Calculated properties

Hg2SSe (P3m1), -2.4% (0001) biaxial strain; Stillinger-Weber (force field); min. optical phonon freq. at Γ (imag. as negative): 49.74 1/cm
As2S3 (C2/m), on the lattice of As2Se3; PET-OMAD-S+D3(BJ) (machine-learned potential) (remark: without LO-TO splitting); highest optical phonon frequency at Γ: 333 1/cm
LiHg2 (P6/mmm); DFT (PBEsol); ρ: 10.87 g/cm³; mean nearest-neighbour distance: 2.886 Å; a-axis lattice constant: 4.867 Å; unit-cell parameter c: 3.039 Å; ⟨d⟩ from the Li site to its 14 NNs: 3.172 Å
PbSb2O6 (P-31m), (10-10) plane strained biaxially by +2.4%, remaining dimensions unchanged; rev-vdW-DF2; electron effective mass m*: 0.38 m0
gray As, uniaxial strain ∥ [1-100]: +1.2%; PBE+D3(BJ); a-axis lattice constant: 3.821 Å; unit-cell parameter c: 10.04 Å; ρ: 5.927 g/cm³; mean nearest-neighbour distance: 2.537 Å; shortest As–neighbor distance in the first coordination shell: 2.537 Å; longest As bond length in the first coordination shell: 2.557 Å; vs experiment: unstrained As (arsenic type, R-3m): a = 3.768, c = 10.574 Å; unstrained As (grey, trigonal, R-3m): density = 5.73 g/cm³ (298 K)
SnSi2Ge3 (Imm2); SevenNet-0 (machine-learned potential); B_0: 56 GPa
MoReS4 (P-6m2); r2SCAN+rVV10; density of states within about 0.2 eV of the Fermi energy: 0.603 states/eV per atom
Al3NPSb (P3m1), uniaxial strain ∥ [11-20]: +1.5%; DFT (LDA); density of states within about 0.2 eV of the Fermi energy: 0.232 states/eV per atom; strain energy per atom: 0.952 meV/atom; σ_uniaxial (tensile > 0): 1.211 GPa
4H-BaRuO3 (P63/mmc), +2% (0001) biaxial strain; CHGNet 0.3.0 (machine-learned potential); volume: 14 Å³/atom; vs experiment: unstrained BaRuO3 (R-3m): volume = 13.78 Å³/atom (diffraction)
Pb2ZrSnO6 (Amm2), (100) plane strained biaxially by -2.25%, remaining dimensions unchanged; DFT (PBEsol) (remark: doubtful); strain energy per atom: 17.62 meV/atom
FeTi2S4 (C2/m), +1% (001) biaxial strain; DFT (PBEsol); a-axis lattice constant: 12.36 Å; lattice parameter b: 3.352 Å; unit-cell parameter c: 5.653 Å; ρ: 4.465 g/cm³; mean nearest-neighbour distance: 2.300 Å; shortest S–neighbor distance in the first coordination shell: 2.246 Å; vs experiment: Fe0.5TiS2 (monoclinic Cr3S4-type, C2/m): a = 5.95, b = 3.421, c = 11.497 Å (300 K, I12/m1 setting, powder X-ray diffraction, on the paper's own axes); unstrained FeTi2S4 (heideite, C2/m): density = 3.95 g/cm³
CsRbPb2Br6 (P4/mmm); PET-OMat-S+D3(BJ) (machine-learned potential); min. optical phonon freq. at Γ (imag. as negative): -28.17 1/cm
In2Ga3P2As3 (Imm2); WC; calculated energy gap: 0.2 eV
KInSn (F-43m); DFT (PBE); B_0: 20 GPa
ZrSi2N4 (Cc); PBE0@PBE; calculated energy gap: 3.8 eV
orthorhombic BaTiO3, -1% (100) biaxial strain; PET-OMAD-S (machine-learned potential); strain energy per atom: 1.492 meV/atom; ⟨σ_∥⟩ (tension positive): -1.871 GPa